| Formula | Space group | Theory | Volume per atom [Å³/atom] | measured |
|---|---|---|---|---|
| RbMgSbCl6 | F-43m | r2SCAN+rVV10 | 29.8 | - |
| molybdenum iron boride (Mo2FeB2) | P4/mbm, tetragonal | DFT-r2SCAN | 10.5 | volume = 10.60 Å³/atom (diffraction) |
| lutetium oxide chloride (LuOCl) | P4/nmm, tetragonal | optB86b-vdW | 15.9 | - |
| KLi2Pd3 intermetallic | P6/mmm, hexagonal | DFT-r2SCAN | 17.9 | - |
| ZrIrGe | Pnma | DFT-r2SCAN | 16.8 | - |
| ScZrAlB2 (scandium zirconium aluminum boride) | P3m1, trigonal | DFT-r2SCAN | 14.4 | - |
| KNbN2 (potassium niobium nitride) | I-42d, tetragonal | B3LYP | 18.9 | - |
| YbCo2Si2 (ytterbium cobalt silicide) | I4/mmm, tetragonal | DFT-r2SCAN | 14.3 | - |
| K6HgTe4 (potassium mercury telluride) | P63mc, hexagonal | r2SCAN+rVV10 | 39.1 | - |
| Cs2NaPO4 | P21/m | DFT-r2SCAN | 18.1 | - |
| W3Pt | P21/m | DFT-r2SCAN | 15.6 | - |
| Sr5HgGe2 (strontium mercury germanide) | I4/mcm, tetragonal | DFT-PBE | 35.2 | - |